{"formula": "tetragonal Li2ICl", "sg": "P4/mmm, tetragonal", "xc": "DFT (r2SCAN)", "volume [Å³ per atom]": 22.2}
{"formula": "hexagonal ReB2", "case": "at 16 GPa", "xc": "DFT-PBEsol", "phonon-limited resistivity at 300 K [μΩ cm]": 4.8}
{"formula": "tetragonal AlB2N3", "sg": "I-4m2, tetragonal", "xc": "DFT-PBEsol", "lattice constant a [Å]": 2.707, "lattice constant c [Å]": 11.92, "density [g/cm³]": 3.446, "mean distance to the nearest neighbour [Å]": 1.645}
{"formula": "α-Hf", "case": "strained +1.5% in shear between [0001] and [11-20]", "xc": "DFT-PBEsol", "remark": "without LO-TO splitting", "highest zone-center phonon [cm⁻¹]": 106}
{"formula": "delafossite CuAlO2", "sg": "R-3m", "case": "+1% biaxial strain in the (0001) plane", "xc": "DFT-PBEsol", "remark": "doubtful", "strain normal to the (0001) plane [%]": -0.341}
{"formula": "rhombohedral LaOF", "sg": "R-3m, rhombohedral", "case": "at the lattice parameters of YOF", "xc": "DFT-PBE", "calculated smallest direct gap [eV]": 4.425}
{"formula": "tetragonal TiSi2C3", "sg": "I-4m2, tetragonal", "case": "under biaxial strain of +3% in the (001) plane", "xc": "DFT-PBEsol", "longitudinal speed of sound in a polycrystal [km/s]": 9.357, "transverse speed of sound in a polycrystal [km/s]": 5.147, "elastic Debye temperature [K]": 755.7}
{"formula": "cubic Cu", "sg": "Fm-3m, cubic", "case": "under biaxial strain of -0.8% in the (001) plane", "measured": "unstrained Cu (Fm-3m): volume = 11.81 Å³/atom (diffraction)", "xc": "DFT-PBEsol", "volume [Å³ per atom]": 11.3}
{"formula": "trigonal Pt2Al3 intermetallic", "sg": "P-3m1, trigonal", "case": "under biaxial strain of +3% in the (0001) plane", "xc": "DFT (r2SCAN)", "volume [Å³ per atom]": 16.6}
{"formula": "cubic lithium antimonide (Li3Sb)", "sg": "Fm-3m, cubic", "measured": "a = 6.56 Å (β, cubic), density = 3.29 g/cm³ (β)", "xc": "DFT-PBEsol", "lattice constant a [Å]": 6.491, "density [g/cm³]": 3.463, "mean distance to the nearest neighbour [Å]": 2.811, "shortest distance from Sb to its first shell of neighbours [Å]": 2.811, "longest distance from Sb to its first shell of neighbours [Å]": 2.811}
{"formula": "Na", "sg": "Fm-3m", "measured": "Na (Im-3m): resistivity = 4.88 μΩ cm (298 K)", "xc": "DFT-PBEsol", "phonon-limited resistivity at 300 K [μΩ cm]": 3.4}
{"formula": "hexagonal tantalum niobium phosphide (TaNbP2)", "sg": "P-6m2, hexagonal", "xc": "MACE-MPA-0 (machine-learned potential)", "shear modulus (Hill average) [GPa]": 109.7, "Young's modulus (Hill average) [GPa]": 275.2, "elastic constant C11 [GPa]": 282.4, "elastic constant C12 [GPa]": 115.8, "elastic constant C13 [GPa]": 127.2, "elastic constant C33 [GPa]": 397.5}